[MS2] intermetallic TaNb2V3Mn6 (space group Cmmm) (remark: doubtful: it includes the strain energy of another functional's geometry): energy of mixing from NbVMn2 and TaVMn2 in the P4/mmm structure = 0.649 meV/atom
[PBEsol] cubic sodium antimonide (space group Fm-3m), -1% strain applied along the [001] axis: energy relative to the unstrained cell = 0.099 meV/atom, uniaxial stress, positive in tension = -0.098 GPa
[r2SCAN] cobalt zirconium tantalum silicide (Co4ZrTaSi4) (space group Cmmm), +1.6% equibiaxial strain in (001): lowest optical phonon at the zone centre (negative if imaginary) = 98.54 cm⁻¹
[r2SCAN] BaSi6N8O (space group Imm2), at 3 GPa: lowest optical phonon at the zone centre (negative if imaginary) = 77.80 cm⁻¹, mean electronic relative permittivity = 3.973, long-wavelength refractive index (mean over directions) = 1.993
[PBEsol] L10 VIr (space group P4/mmm): volume = 13 Å³ per atom [measured: volume 14.00 Å³/atom (diffraction)]
[SOGGA] intermetallic Y3Au2 (space group Cmmm): formation energy = -0.6 eV per atom
[r2SCAN+SOC] potassium barium indium bromide (KBa2InBr6) (space group R3): formation energy = -2.1 eV per atom
[PBEsol] Tl2ZrF6 (space group P-3m1), +2% biaxial strain in the (0001) plane: volume = 18 Å³ per atom
[HSE03] strontium copper silicide (SrCuSi) (space group P63/mmc): volume = 23 Å³ per atom
[r2SCAN] ditantalum silicide (Ta2Si) (space group I4/mcm), +3% equibiaxial strain in (001): lattice constant a = 6.356 Å, lattice constant c = 4.940 Å, density = 12.98 g/cm³, mean distance to the nearest neighbour = 2.609 Å, shortest distance from Ta to its first shell of neighbours = 2.678 Å, longest distance from Ta to its first shell of neighbours = 3.360 Å [measured: unstrained Ta2Si (CuAl2 type, I4/mcm): a = 6.157, c = 5.04 Å; unstrained Ta2Si (tetragonal, I4/mcm): density 13.54 g/cm³ (X-ray density)]
[HSE06] zinc sulphide (ZnS) (space group P3m1), +1% equibiaxial strain in (10-10): calculated band gap = 3.2 eV [measured: unstrained ZnS (phase not stated): band gap 3.67 eV (bulk)]
[HSE06] niobium vanadium carbide (Nb2VC3) (space group P-3m1): elastic constant C33 = 572.0 GPa, elastic constant C44 = 248.2 GPa, Poisson's ratio (Hill average) = 0.226, longitudinal speed of sound in a polycrystal = 9.231 km/s, transverse speed of sound in a polycrystal = 5.489 km/s, elastic Debye temperature = 832.5 K
[MACE-MPA-0 (machine-learned potential)] intermetallic Cu4Sn (space group I4/m): highest zone-centre vibration of the computed cell = 196.0 cm⁻¹
[SOGGA11] Mg2SeTe (space group R-3m), -0.5% strain applied along the [1-100] axis: volume = 23 Å³ per atom
[r2SCAN+rVV10] Zr4S3Se2Te3 (space group P3m1): density = 5.242 g/cm³, mean distance to the nearest neighbour = 2.728 Å, lattice constant a = 3.723 Å, lattice constant c = 26.44 Å, mean distance from the Zr site to its 6 nearest neighbours = 2.745 Å
[PET-OMAD-S (machine-learned potential)] CdIn2SiAsP3 (space group Cm): bulk modulus = 68 GPa
[N12-SX] GaAlNAs (space group P2221) (remark: doubtful: the average over energy may be far from the value at the Fermi level itself, and can even change the other way): density of states within about 0.2 eV of the Fermi level = 0.074 states/eV per atom
[PET-OMAD-S (machine-learned potential)] ruthenium palladium silicide (RuPdSi2) (space group P4/mmm): shear modulus (Hill average) = 47.91 GPa, Young's modulus (Hill average) = 133.4 GPa, elastic constant C11 = 316.2 GPa, elastic constant C12 = 131.6 GPa, elastic constant C13 = 181.8 GPa, elastic constant C33 = 236.5 GPa
[HSE06] cerium palladium antimonide (CePdSb) (space group P63/mmc): formation energy = -1.6 eV per atom
[r2SCANh] GaAl2NP2 (space group P3m1), -1% equibiaxial strain in (0001): calculated band gap = 1.0 eV
[PET-MAD-S 1.6 (machine-learned potential)] GaB3Sb3As (space group Pmm2) (remark: without LO-TO splitting): highest zone-center phonon frequency = 611 cm⁻¹
[r2SCAN] CaBiBS4 (space group C2/m): calculated band gap = 2.3 eV
[LDA] intermetallic ScPdCu (space group I4mm) (remark: doubtful: it includes the strain energy of another functional's geometry): formation energy = -0.6 eV per atom
[HISS] Sr2K2NiO2Se2 (space group I4/mmm): volume = 21 Å³ per atom
[PET-OMAD-S (machine-learned potential)] Li3Sr3P2Sb (space group P-62m): bulk modulus = 40 GPa
[vdW-DF-cx] HfTiGe2O8 (space group Cmm2): calculated smallest direct gap = 1.751 eV
[PBEsol] zirconium titanium platinum silicide (ZrTiPt2Si2) (space group P-4m2): volume = 18 Å³ per atom
[optB86b-vdW] HfSSe (space group P21/m): calculated smallest direct gap = 0.877 eV
[MACE-MPA-0 (machine-learned potential)] Na2CdSTe (space group P3m1), +1.12% shear deformation between [1-100] and [0001] (remark: without LO-TO splitting): highest zone-center phonon frequency = 229 cm⁻¹
[MACE-MPA-0 (machine-learned potential)] aluminum tantalum niobium oxide (Al2TaNbO8) (space group Imm2): formation energy = -3.0 eV per atom
[PBEsol] BaCa2LaCu (space group P4/mmm): formation energy = 0.1 eV per atom
[r2SCAN+SOC] barium strontium beryllium arsenide (BaSrBeAs2) (space group Cm): volume = 29 Å³ per atom